DFT results

GeS2-II; DFT-LDA; V/N: 22.0 Å3/atom [experiment: volume = 22.88 Å³/atom (diffraction)]
NaBiSTe in Pmm2; DFT (PBE); a-axis length: 4.363 Å; unit cell dimension b: 5.830 Å; unit-cell parameter c: 13.47 Å; mass per unit volume: 5.692 g/cm3; average nearest-neighbor distance: 2.881 Å
SnPtSe4 in P2/m; PBE+D3(BJ); mean bond length between the Se site and its 3 nearest neighbours: 2.630 Å
PbCl2, sheet; DFT (PBE); VBM depth below vacuum: 7.36 eV
Zr2NCl in P-6m2; DFT (PBE); V/N: 15.2 Å3/atom
NaPSeTe in R3m; DFT (PBEsol) (remark: without LO-TO splitting); highest optical phonon frequency at Γ: 302 cm^-1
PVO4 in Cmmm, +1.2% biaxial strain in the (001) plane; PET-OMat-S (machine-learned potential); strain energy: 3.366 meV/atom; average in-plane stress (tensile positive): 4.714 GPa
Ba3SnTi2O9 in P4/mmm; MACE-MPA-0 (machine-learned potential); formation enthalpy: -2.91 eV per atom
NaBaCeAsO6 in F-43m; DFT (PBEsol); V/N: 13.4 Å3/atom
Al3Ga3N4As2 in P3m1, (0001) biaxial strain, ε = +1.6%; DFT (PBEsol); strain along the (0001) plane normal: -1.054 %
LiCdAuSn in F-43m, on the lattice of LiInAuSn; DFT-LDA; mean density of states in a window of roughly ±0.2 eV centred on EF: 0.271 states/eV per atom
Fe3Ni5 in Pmm2, (001) biaxial strain, ε = +0.5%; DFT (PBE); mean density of states in a window of roughly ±0.2 eV centred on EF: 1.008 states/eV per atom; spin polarisation in the vicinity of the Fermi level: -65.43 %; largest local magnetic moment (spin contribution): 2.678 μ_B; strain energy: 0.558 meV/atom; average in-plane stress (tensile positive): 1.685 GPa